First-principles data

Compound, Symmetry, System, Method, Remark, Result, experiment
Pd3In, Pm-3m, "W on the In site, 1 in 8", DFT-r2SCAN, -, a 3.990 Å; average bond length at the dopant site (12 nearest neighbors) 2.749 Å; ΔV/V (per-atom volumes) -1.082 %, -
zircon-type ScVO4, -, "W on the Sc site, 1 in 6", DFT-r2SCAN, doubtful: the result may have an error that comes from the set-up or the analysis, average bond length at the dopant site (8 nearest neighbors) 2.174 Å, -
Cu2I3, Cc, -, DFT-PBEsol, -, DOS within ~0.2 eV of EF 0.744 states/eV per atom, -
PrPd3S4, Pm-3n, -, DFT-PBEsol, -, a 6.620 Å, a = 6.699 Å (powder)
A15 Mo3Al, -, "Nb on the Al site, 25% Nb", PBEsol+DMFT, -, largest persistent d-electron local moment in the paramagnet 0.000 μ_B; maximum instantaneous local moment of a d shell 1.758 μ_B, -
Ti2Pd2Ag, -, "(100)-oriented film, about 15 Å thick (on the ordered crystal's own axes), with Au for the outermost Pd", DFT-HSE06, -, net spin moment 0.3 Bohr magnetons per atom, -
Ti2Co, Fd-3m, -, DFT-HSE06, -, E_form -0.1 eV atom⁻¹, -
KH, Fm-3m, -, DFT-PBEsol, -, "speed of sound (longitudinal, polycrystalline) 4.462 km/s; isotropic aggregate VS 2.724 km/s; ΘD (elastic) 321.3 K", -
ScMoB2, Amm2, "(010) face, 6.5 Å film", DFT-HSE06, -, work function Φ 3.6 eV, -
YHSe2, -, "neutral vacant Y site in a sheet, 32-atom cell", DFT-r2SCAN, -, height difference Δz between the highest and lowest atoms 7.078 Å; mean outward relaxation of the nearest neighbours around the defect -0.401 Å; largest displacement of a host atom 1.236 Å, -
In3Al2P5, C2, -, DD-PBE0, -, calculated max. energy gap near EF 2.134 eV; calculated HOMO-LUMO energy gap ΔEHL 2.134 eV, "In3Al2P5 (alloy, P63mc): band gap 2.23 eV (nanostructure, 300 K, photoluminescence)"
In2Ga2P3Sb, P1, "neutral In-on-P antisite defect (next to 1 Ga and 3 In), 32-atom cell, from the pure elements", DFT-r2SCAN, -, ΔEf 2.5 eV, -
Ti3Sn, Pmmn, -, DFT-PBEsol, -, E_form -0.3 eV atom⁻¹, -
Sr2Pt4Si3, C2, "neutral vacant Pt site (4-fold site), 36-atom cell, from the pure elements", SCAN+rVV10, doubtful: it includes the strain energy of another functional's geometry, ΔEf 1.8 eV, -
Zn3STe2, Imm2, -, HISS, -, electron effective mass 0.16 m_0, -
ZrNi4Ag, F-43m, "Au on the Ag site, 1 in 4", r2SCAN+rVV10+SOC, -, DOS within ~0.4 eV of EF 0.685 states/eV per atom, -
NiAl2O4 spinel, -, "Zn on the Al site, 1 in 16", DFT-r2SCAN, "doubtful: the cells may be in different spin or electronic states, so their differences needn't come from the stated change", DOS within ~0.4 eV of EF 0.141 states/eV per atom; largest on-site spin moment 1.776 μ_B, -
CoPdNi5, R3m, "(11-20) face, 5.0 Å film", DFT-r2SCAN, -, net spin moment 0.9 Bohr magnetons per atom, -
Sc2H2ClBr3, P3m1, "neutral Sc vacancy (site 1 of 2), 32-atom cell", DFT-r2SCAN, doubtful, calculated max. energy gap near EF 1.010 eV, -
SrLaNiO4, I4mm, "(100) face, 3.8 Å film", DFT-r2SCAN, -, average nearest-neighbor distance ⟨dNN⟩ 2.067 Å; film thickness (nucleus to nucleus) 2.934 Å; shortest interatomic distance d_min 1.900 Å, -
PtPd4Cu3, Pmma, "neutral Cu-on-Pt antisite, 32-atom cell, from the pure elements", PET-MAD-S 1.6 (machine-learned potential), -, ΔEf 0.0 eV, -
KGaPH, P3m1, -, DFT (LDA), -, calculated max. energy gap near EF 1.659 eV; calculated HOMO-LUMO energy gap ΔEHL 1.659 eV, -
NpS, Fm-3m, "(001) surface, 13.5 Å film", DFT-PBEsol, -, work function Φ 2.9 eV, -
SiO2, P1, "neutral B interstitial, 24-atom cell, Si-rich", DFT-PBEsol, -, ΔEf 3.7 eV, -